{"compound": "V₃S₄Se₂", "space_group": "P3̄m1", "system": "+1.5% axial strain in the [112̄0] direction", "method": "PBE+D2", "remark": "doubtful", "magnetic moment [μB/atom]": 0.07}
{"compound": "trigonal Te", "space_group": "P3₁21", "method": "r2SCAN+D3(BJ)", "volume per atom [Å3/atom]": 33.8, "observed": "volume = 34.00 Å³/atom (diffraction)"}
{"compound": "Bi₂S₃", "space_group": "R3̄m", "method": "HSE06@PBE", "computed energy gap [eV]": 1.06, "observed": "Bi2S3 (orthorhombic, Pnma): band gap = 1.3 eV"}
{"compound": "rutile NiF2", "space_group": "P42/mnm", "method": "CHGNet 0.3.0 (machine-learned potential)", "remark": "not the ground state", "G_VRH [GPa]": 21.86, "VRH Young's modulus [GPa]": 59.65, "elastic stiffness constant C11 [GPa]": 85.73, "elastic stiffness constant C12 [GPa]": 70.33, "elastic stiffness constant C13 [GPa]": 58.12, "elastic stiffness constant C33 [GPa]": 117.1, "observed": "shear modulus = 45.9 GPa (rutile, 300 K, Hill average from single-crystal elastic constants, ultrasonic pulse), C11 = 145 GPa (300 K, ultrasonic pulse superposition), C12 = 110.4 GPa (300 K, ultrasonic pulse superposition), C13 = 90.9 GPa (300 K, ultrasonic pulse superposition), C33 = 220.8 GPa (300 K, ultrasonic pulse superposition)"}
{"compound": "ScNbIr6B", "space_group": "F-43m", "method": "MACE-MPA-0 (machine-learned potential)", "volume per atom [Å3/atom]": 14.4}
{"compound": "zinc blende BeSe", "system": "under +4.5% shear between [110] and [001]", "method": "r2SCANh", "computed direct gap E_g,dir [eV]": 5.288, "observed": "unstrained BeSe (zincblende, F-43m): smallest direct gap = 5.5 eV (direct gap at zone centre)"}
{"compound": "MoSeTe", "space_group": "R3m", "method": "vdW-DF2", "volume per atom [Å3/atom]": 26.5}
{"compound": "HfV₃C₄", "space_group": "C2/m", "method": "GFN1-xTB (tight binding)", "bulk modulus K [GPa]": 209}
{"compound": "Li₂O", "space_group": "Pn3̄m", "method": "LDA", "CBM effective mass [mₑ]": 0.56}
{"compound": "CrWN₂", "space_group": "P3m1", "system": "P3m1 site ordering, fraction of unlike pairs = 6%", "method": "WC", "remark": "doubtful: it includes the strain energy of another functional's geometry", "energy relative to the P63/mmc ordering [meV/atom]": 48.80}
{"compound": "Y₃Sc₂InN₆", "space_group": "Pm", "system": "under +5.4% shear between [100] and [010]", "method": "PET-MAD-S 1.6+D3(BJ) (machine-learned potential)", "ΔE vs. the undeformed cell [meV/atom]": 14.66, "shearing stress (τ) [GPa]": 6.676}
{"compound": "Y₂PbZrO₆", "space_group": "R32", "system": "constrained to the Sc₂PbZrO₆ lattice", "method": "PBEsol", "mean nearest-neighbour (NN) spacing [angstrom]": 2.045, "Y-site bond length averaged over the 6 nearest neighbours [angstrom]": 2.125}